Computed values

formula & symmetry & case & functional & remark & result & experimental value \\
\hline
Hf$_2$Zr$_2$As & P$\bar{3}$m1 & - & rMS-RPBEl & - & density of states within about 0.2 eV of the Fermi level 0.825 states/eV per atom & - \\
MnAg$_2$AuS$_4$ & I$\bar{4}$2m & -0.5% biaxial strain parallel to (001) & SCAN+rVV10 & - & density of states within about 0.2 eV of the Fermi level 0.489 states/eV per atom; spin polarisation near the Fermi level 51.45 %; largest spin moment on one atom 3.166 μB & - \\
Ti$_2$S & P6$_3$/mmc & fixed Hf$_2$S cell & r2SCAN+rVV10 & - & density of states within about 0.2 eV of the Fermi level 0.925 states/eV per atom & - \\
TaTiW$_2$ & Fm$\bar{3}$m & - & DFT (r2SCAN) & - & density of states within about 0.2 eV of the Fermi level 1.139 states/eV per atom; mean Fermi velocity 5.500 10⁵ m/s; Drude plasma energy (mean over directions) 8.160 eV; resistivity times mean free path, ρλ (mean over directions) 4.796 10⁻¹⁶ Ω m² & - \\
BaMnGe & P4/nmm & (100) plane strained biaxially by -3%, remaining dimensions unchanged & DFT-LDA & - & density of states within about 0.2 eV of the Fermi level 1.263 states/eV per atom; spin polarisation near the Fermi level -36.21 %; largest spin moment on one atom 3.008 μB & unstrained BaMnGe (P4/nmm): ordered moment 3.7 μB (powder, for Mn, neutron diffraction) \\
L1₂-ordered Pt$_3$Ag & - & - & DFT-LDA & doubtful & density of states within about 0.2 eV of the Fermi level 0.885 states/eV per atom & - \\
V$_5$Sn & Cmmm & - & DFT (PBEsol) & - & density of states within about 0.2 eV of the Fermi level 0.933 states/eV per atom; shear modulus (Hill average) 74.37 GPa; Young's modulus (Hill average) 196.3 GPa; Poisson's ratio (Hill average) 0.320; longitudinal speed of sound in a polycrystal 6.201 km/s; transverse speed of sound in a polycrystal 3.189 km/s & - \\
Hf2C & R-3m & - & hybrid DFT (HSE06) & - & density of states within about 0.2 eV of the Fermi level 0.504 states/eV per atom; mean Fermi velocity 4.414 10⁵ m/s & - \\
Mg4RhAg & P4/mmm & at 3 GPa & PBEsol+SOC & - & density of states within about 0.2 eV of the Fermi level 0.282 states/eV per atom & - \\
AgZn$_2$Al & Pmmn & fixed CuZn$_2$Al cell & DFT (r2SCAN) & - & density of states within about 0.2 eV of the Fermi level 0.179 states/eV per atom & - \\
HfTiVN3 & P3m1 & -1.6% biaxial strain in the (0001) plane & DFT (PBEsol) & - & density of states within about 0.2 eV of the Fermi level 0.470 states/eV per atom; energy relative to the unstrained cell 7.631 meV/atom; mean in-plane stress, positive in tension -8.002 GPa & - \\
AgGeBi & P3m1 & fixed AuGeBi cell & r2SCAN-L & - & density of states within about 0.2 eV of the Fermi level 0.418 states/eV per atom; mean Fermi velocity 8.774 10⁵ m/s & - \\
Ca4Fe & Pm-3m & on the lattice of Ca4Pt & SCAN & - & density of states within about 0.2 eV of the Fermi level 0.649 states/eV per atom; spin polarisation near the Fermi level -2.20 %; largest spin moment on one atom 2.580 μB & - \\
ordered Nb$_{0.5}$Ta$_{0.5}$S$_{1.5}$Se$_{0.5}$ & P3m1 & - & r2SCAN+rVV10 & - & density of states within about 0.2 eV of the Fermi level 0.572 states/eV per atom & - \\
Cu3Ti & Fm-3m & - & DFT (r2SCAN) & - & density of states within about 0.2 eV of the Fermi level 0.719 states/eV per atom; mean Fermi velocity 3.447 10⁵ m/s & - \\
silicon monotelluride & F$\bar{4}$3m & - & DFT-LDA & - & density of states within about 0.2 eV of the Fermi level 0.493 states/eV per atom; mean Fermi velocity 5.758 10⁵ m/s; energy relative to the Cmc21 structure 583.0 meV/atom & - \\